Compound; Symmetry; System; Theory; Magnetic moment [μ_B/atom]; experimental value
tetragonal Ti-Cu-In compound TiCu₃In₂; #123; -; AM05; 0.10; -
GdLaON; P2/m; -; HSE06; 1.74; -
cubic Mn-Co-Sn compound MnCo₂Sn; #225; -3% uniaxial deformation along [110]; r2SCAN; 1.30; unstrained MnCo2Sn (Fm-3m): saturation moment per atom 1.235 μB (powder, 5 K, SQUID)
tetragonal iron cobalt germanide (Fe₂CoGe); #123; under biaxial strain of +1% in the (100) plane, other dimensions fixed; r²SCAN+rVV10; 1.83; unstrained Fe2CoGe (F-43m): saturation moment per atom 1.35 μB (polycrystal, 5 K, SQUID magnetometry at 5 T)
tetragonal chromium tungsten antimonide (Cr₃WSb₈); #89; -3.6% (110) biaxial strain; optPBE-vdW; 0.59; -
orthorhombic Fe-Ni-Pd compound FeNiPd₇; #42; -; HSE06; 0.78; -
rhombohedral indium chromium oxide (InCrO₂); #166; -; PBEsol; 0.72; -
Fe2AlGe; Fm-3m; -; mBEEF; 0.00; -